First-principles data

Q: What does rev-vdW-DF2 give for Mo3VSe4Te4 (space group Pm)?
A: The volume is 23 Å³/atom.

Task: estimate the PBEsol result for monoclinic Ga2Si2S5O (space group Cm) (remark: doubtful).
Answer: hole mass (harmonic mean over directions) 0.760 m_e

Task: estimate the HSE06+D3 result for tetragonal yttrium oxide bromide (YOBr) (space group P4/nmm).
Answer: theoretical smallest direct gap 5.824 eV and hole mass (harmonic mean over directions) 0.927 m_e

Q: What does rMS-RPBEl give for cubic SrMgYTaO6 (space group F-43m)?
A: The theoretical band gap is 3.4 eV.

Task: estimate the r2SCAN result for LaZrN2 (space group R-3m) (+1.5% biaxial strain in the (0001) plane).
Answer: volume 15 Å³/atom

Task: estimate the LDA result for rhombohedral Sn3NO4F3 (space group R3) (remark: doubtful: it includes the strain energy of another functional's geometry).
Answer: formation energy -1.6 eV/atom

Q: What does PBEsol give for L12 TaCo3 (+0.75% shear strain between [001] and [110])?
A: The theoretical band gap is 0.0 eV.

Q: What does r²SCAN+SOC give for rhombohedral AgMnS2 (space group R3m)?
A: The density of states within about 0.2 eV of the Fermi level is 0.519 states/eV per atom, the largest spin moment on one atom is 3.184 μB and the largest orbital moment on one atom, in size is 0.002 μB.

Task: estimate the LDA result for C6HF2N3O6 (space group C2) (remark: doubtful).
Answer: hole mass (harmonic mean over directions) 5.221 m_e

Task: estimate the PBEsol result for tetragonal FeNiAu2 (space group P4mm).
Answer: orbital moment of the most magnetic element 0.062 μB

Task: estimate the vdW-DF-cx result for monoclinic Ru7Si2O12 (space group C2/c).
Answer: density of states within about 0.4 eV of the Fermi level 0.629 states/eV per atom

Q: What does r2SCAN give for cubic FeIn4 (space group Im-3m)?
A: The volume is 24 Å³/atom.

Task: estimate the EAM (force field) result for rhombohedral Ta7Mo (space group R-3m).
Answer: elastic constant C44 66.47 GPa, Poisson's ratio (Hill average) 0.336, longitudinal speed of sound in a polycrystal 4.312 km/s, transverse speed of sound in a polycrystal 2.142 km/s and elastic Debye temperature 274.8 K

Q: What does HSE06 give for Ga4Al4P5As3 (space group Pmm2) (at 8 GPa) (remark: doubtful)?
A: The extinction coefficient at 193 nm is 3.043.

Task: estimate the MACE-MPA-0+D3(BJ) (machine-learned potential) result for orthorhombic CaSi2O5 (space group Cmcm).
Answer: formation energy -2.9 eV/atom
When CaSi2O5 (P-1) is measured, the formation enthalpy is -2483 kJ/mol, or -3.217 eV per atom (by high-temperature oxide melt calorimetry).

Q: What does HSE06 give for rhombohedral Mg3Ga2O6 (space group R3m) (on the lattice of Mg3In2O6)?
A: The theoretical smallest direct gap is 3.278 eV.

Q: What does rSCAN give for hexagonal RbPbP (space group P63mc) (on the lattice of RbPbAs)?
A: The mean electron effective mass is 0.53 m_e.

Q: What does PBEsol give for HfTaNbWSi2 (space group Ama2)?
A: The density of states within about 0.4 eV of the Fermi level is 0.635 states/eV per atom and the energy relative to the Cm order is 0.225 meV/atom.

Task: estimate the PET-OMat-S+D3(BJ) (machine-learned potential) result for trigonal GeGaBiSe (space group P3m1) (on the lattice of GeGaSbSe).
Answer: bulk modulus 40 GPa

Q: What does r²SCAN+rVV10 give for MnGa2SbO8 (space group Cmmm) (at 15 GPa)?
A: The density of states within about 0.4 eV of the Fermi level is 0.209 states/eV per atom, the spin polarisation near the Fermi level is 76.98 % and the largest spin moment on one atom is 2.275 μB.

Task: estimate the rev-vdW-DF2 result for orthorhombic In3GaAs4 (space group Amm2) (+4.5% biaxial strain in the (001) plane, other dimensions held).
Answer: theoretical band gap 0.0 eV
Experiment gives unstrained In3GaAs4 (alloy, F-43m) a band gap of 0.57 eV (13 K, photoluminescence).

Q: What does r2SCAN give for tetragonal Rb2PtF5 (space group P4/mmm)?
A: The formation energy is -2.3 eV/atom.

Task: estimate the MS1 result for trigonal Na2MoF6 (space group P-31m).
Answer: density of states within about 0.2 eV of the Fermi level 0.888 states/eV per atom, spin polarisation near the Fermi level 100 % and largest spin moment on one atom 1.758 μB

Task: estimate the r2SCAN result for tetragonal Ca2MgSi2Se7 (space group P-421m).
Answer: volume 27 Å³/atom

Q: What does optPBE-vdW give for MgCu2O3 (space group Pmmn) (-0.5% uniaxial strain along [100]) (remark: doubtful: the average over energy may be far from the value at the Fermi level itself, and can even change the other way)?
A: The density of states within about 0.4 eV of the Fermi level is 0.386 states/eV per atom.

Q: What does r²SCAN+rVV10 give for trigonal GeSc4Se7 (space group P-3m1)?
A: The lattice constant a is 3.881 Å, the lattice constant c is 22.05 Å, the density is 4.650 g/cm³, the mean distance to the nearest neighbour is 2.671 Å, the shortest distance from Se to its first shell of neighbours is 2.603 Å and the longest distance from Se to its first shell of neighbours is 2.866 Å.

Q: What does r²SCAN+D3(BJ) give for ZnS2C2Se6F6 (space group R-3) (at 2 GPa) (remark: doubtful: the gap is so narrow that the bands may be crossed or inverted)?
A: The theoretical smallest direct gap is 0.420 eV.

Task: estimate the MS-B86bl result for zinc metagermanate ilmenite.
Answer: mean electron effective mass 0.24 m_e

Task: estimate the LDA+SOC result for L11 PtCo.
Answer: density of states within about 0.2 eV of the Fermi level 1.151 states/eV per atom, largest spin moment on one atom 1.772 μB and largest orbital moment on one atom, in size 0.094 μB
Measurements on PtCo (P4/mmm) find an ordered moment of 1.7 μB (for Co, on a powder).

Q: What does HSE06 give for tetragonal Pd5ZnBi (space group P4/mmm)?
A: The density of states within about 0.2 eV of the Fermi level is 0.289 states/eV per atom.

Q: What does MACE-MPA-0 (machine-learned potential) give for trigonal TiAuB (space group P-3m1)?
A: The lowest optical phonon at the zone centre (negative if imaginary) is 39.20 cm⁻¹.

Q: What does PBEsol+DMFT give for half-Heusler MnPtSn?
A: The largest lasting moment of a d shell in the paramagnet is 3.814 μB and the largest instantaneous moment of a d shell is 3.930 μB.